DFT results

At the GGA-PBEsol level, PtHg2 (space group P4/mmm) (+3% uniaxial strain along [110], other dimensions held) (remark: doubtful) shows a ΔE vs. the undeformed cell of 6.356 meV per atom.
At the GGA-PBE level, NiPdMn₂Co₄O₈ (space group C2/m, monoclinic) shows an electronic DOS in a window of about ±0.4 eV centered on the Fermi energy of 0.393 states/eV per atom and a spin polarization ratio near the Fermi energy of -1.91 %.
According to HSE03, Rb₂Cs₂PCl (space group R-3m, rhombohedral) (remark: doubtful: the step to a band edge, which was taken from another method's bands, may not hold here) has a calculated direct band gap of 0.616 eV.
According to GFN1-xTB (tight binding), NbMo3S8 (space group Imm2) (+1% biaxial strain in the (001) plane) has an electronic DOS in a window of about ±0.4 eV centered on the Fermi energy of 0.329 states/eV per atom.
Measurements on NaCuTe (P4/nmm) find a volume of 22.73 Å³/atom (diffraction). According to LDA, the sodium copper telluride NaCuTe (space group P4/nmm, tetragonal) has a V/N of 21.0 Å^3/atom.
According to GGA-PBEsol, the Mn-Co-Ag-Sn compound MnCoAgSn (space group F-43m, cubic) (-0.8% uniaxial deformation along [111]) has an electronic DOS in a window of about ±0.2 eV centered on the Fermi energy of 0.807 states/eV per atom, a Fermi-surface average of vF of 3.666 10⁵ m/s, a spin polarization ratio near the Fermi energy of -37.86 % and a largest local magnetic moment (spin contribution) of 3.436 μ_B.
In the lab, unstrained ZnSe (F-43m) shows a hole mass of 0.6 m_e (density-of-states). According to r²SCAN, zinc-blende ZnSe (space group F-43m, cubic) (+3.6% (001) biaxial strain, out-of-plane dimension fixed) has a direction-averaged hole mass mh (harmonic mean) of 0.281 m0, a ΔE vs. the undeformed cell of 22.31 meV per atom and a mean biaxial stress (tension positive) of 4.446 GPa.
Experiment gives CdS (F-43m) a band gap of 2.42 eV (sphalerite, 298 K). At the LDA level, zinc-blende CdS (space group F-43m, cubic) shows a calculated Eg of 0.85 eV.
At the GW (G₀W₀@PBE) level, ordered AlP₀.₂₅As₀.₇₅ (space group Pmm2, orthorhombic) ((001) in-plane biaxial strain of +2%) shows a calculated Eg of 1.81 eV.
At the GLLB-SC level, Cu₃VSe₂S₂ (space group Cmm2, orthorhombic) (remark: doubtful) shows an electron effective mass m* of 1.64 m0.
According to r²SCAN, HfGe₂Si₃N₈ (space group C2, monoclinic) (remark: doubtful) has a direction-averaged hole mass mh (harmonic mean) of 1.582 m0.
According to rev-vdW-DF2, a sheet of GeSb2Se4 has a heat of formation of -0.20 eV per atom.